DFT results

1. Ca2MgPd2 in Immm, biaxially strained by +2.4% in the (001) plane, cell otherwise fixed: PET-OMAD-S (machine-learned potential) min. optical phonon freq. at Γ (imag. as negative) 89.47 1/cm
2. L12 HfIr3, shear strain of +1.5% between the [001] and [110] directions: HISS min. optical phonon freq. at Γ (imag. as negative) 147.1 1/cm
3. Li2CdGeSe2S2 in P1: DFT (PBEsol) min. optical phonon freq. at Γ (imag. as negative) 60.83 1/cm, one-third of the trace of the high-frequency dielectric tensor 5.586, n_avg (long-wavelength limit, mean over directions) 2.364
4. Ti2Pt2PbSi in P-4m2: PET-OMAD-S (machine-learned potential) min. optical phonon freq. at Γ (imag. as negative) 90.21 1/cm
5. Sc2SbSe in R3m: DFT (PBEsol) min. optical phonon freq. at Γ (imag. as negative) 122.4 1/cm, phonon-limited basal-plane resistivity at 300 K 52.26 uOhm cm, ρ_ph(300 K) along c 142.9 uOhm cm, e-ph coupling constant 0.498, mean free path of electrons at 300 K 3.280 nm
6. BaInAl in I4/mmm: PET-OMAD-S (machine-learned potential) min. optical phonon freq. at Γ (imag. as negative) 60.78 1/cm
7. V4IrAu in P4/mmm: PET-OMat-S (machine-learned potential) min. optical phonon freq. at Γ (imag. as negative) 64.31 1/cm
8. NbIr2Cu in P4/mmm: HISS min. optical phonon freq. at Γ (imag. as negative) 109.7 1/cm
9. BiAsSe2Te in P21/m, at p = 3 GPa: optB88-vdW min. optical phonon freq. at Γ (imag. as negative) 36.51 1/cm
10. MgSnPAs in I212121: DFT (PBEsol) min. optical phonon freq. at Γ (imag. as negative) 68.48 1/cm
11. YPd2Al in P63/mmc, shear strain of +1.12% between the [11-20] and [1-100] directions: r2SCAN meta-GGA min. optical phonon freq. at Γ (imag. as negative) 74.49 1/cm
12. AlSb in F-43m, uniaxially strained by +2% along [110], zero transverse strain: r2SCAN meta-GGA min. optical phonon freq. at Γ (imag. as negative) 305.7 1/cm
13. Ca6HfO8 in Fm-3m: HISS min. optical phonon freq. at Γ (imag. as negative) 125.2 1/cm
14. In4LaCd in P4/mmm: PET-OMAD-S (machine-learned potential) min. optical phonon freq. at Γ (imag. as negative) 39.91 1/cm
15. Cs2KRbCa4Sb4 in I4mm, under uniaxial strain of -0.5% in the [100] direction: r2SCAN meta-GGA min. optical phonon freq. at Γ (imag. as negative) 37.54 1/cm, one-third of the trace of the high-frequency dielectric tensor 5.500, n_avg (long-wavelength limit, mean over directions) 2.345
16. TaNb5Ir2 in I4/mmm: r2SCAN meta-GGA min. optical phonon freq. at Γ (imag. as negative) 47.86 1/cm
17. FeNi2HgN in P4/mmm, with the lattice vectors of FeNi2ZnN: DFT (PBEsol) min. optical phonon freq. at Γ (imag. as negative) 144.9 1/cm
18. BSe in R-3m: DFT-LDA min. optical phonon freq. at Γ (imag. as negative) 128.3 1/cm
19. LaZrCo2Si2 in P-3m1, biaxially strained by -3% in the (0001) plane, cell otherwise fixed: DFT (PBEsol) min. optical phonon freq. at Γ (imag. as negative) 65.98 1/cm
20. FeSi2 in Fm-3m, +1.2% biaxial strain in the (001) plane: DFT-LDA min. optical phonon freq. at Γ (imag. as negative) 310.2 1/cm
21. FeNbO4 in Pnc2: SevenNet-0 (machine-learned potential) (remark: not the ground state) min. optical phonon freq. at Γ (imag. as negative) 114.9 1/cm
22. Mg2Zn5S7 in R3m, with the lattice vectors of Mg2Cd5S7: MACE-MPA-0 (machine-learned potential) min. optical phonon freq. at Γ (imag. as negative) 31.65 1/cm
23. BeCd4Se2Te3 in Cm: PBE0 min. optical phonon freq. at Γ (imag. as negative) 33.14 1/cm
24. MgHgZn3S5 in R3m: r2SCAN meta-GGA min. optical phonon freq. at Γ (imag. as negative) 26.00 1/cm, one-third of the trace of the high-frequency dielectric tensor 5.567, n_avg (long-wavelength limit, mean over directions) 2.360
25. Mg4BiPN6 in Cm: DFT (PBEsol) min. optical phonon freq. at Γ (imag. as negative) 143.4 1/cm, one-third of the trace of the high-frequency dielectric tensor 5.777, n_avg (long-wavelength limit, mean over directions) 2.404
26. BaLaZn2Si2 in P-3m1, -2% equibiaxial strain in (0001): DFT (PBEsol) min. optical phonon freq. at Γ (imag. as negative) 73.93 1/cm
27. Pt3Li2 in P-3m1: HSE06 hybrid DFT min. optical phonon freq. at Γ (imag. as negative) 31.01 1/cm
28. SrNiF6 in R-3m: DFT (PBEsol) min. optical phonon freq. at Γ (imag. as negative) -41.88 1/cm, one-third of the trace of the high-frequency dielectric tensor 3.347, n_avg (long-wavelength limit, mean over directions) 1.830, refractive index difference n_e − n_o 0.128
29. LiCdSb in P63mc: DFT (PBEsol) min. optical phonon freq. at Γ (imag. as negative) 42.82 1/cm
30. HfCuZn6 in P4/mmm: r2SCAN meta-GGA min. optical phonon freq. at Γ (imag. as negative) 50.46 1/cm
31. gamma-Si3N4, under uniaxial strain of +1.5% in the [111] direction: r2SCAN meta-GGA min. optical phonon freq. at Γ (imag. as negative) 311.3 1/cm, average κ_L at 300 K 103.0 W/mK, lattice thermal conductivity κ_⊥ (normal to c) at 300 K 102.8 W/mK, lattice thermal conductivity parallel to c (300 K) 103.4 W/mK, isotropic average of the lattice thermal conductivity tensor at 300 K in the absence of isotopic disorder 105.8 W/mK; vs experimental value: unstrained Si3N4 (P63/m): thermal conductivity = 69 W/(m K) (in the basal plane, 300 K); unstrained Si3N4 (phase not stated): thermal conductivity = 0.19 W/(cm K) (300 K); unstrained Si3N4 (β, P63/m): thermal conductivity = 180 W/(m K) (along c, individual grain in sintered ceramic, thermoreflectance microscopy)
32. MgFeO4 in Pnc2: DFT (PBEsol) min. optical phonon freq. at Γ (imag. as negative) 98.79 1/cm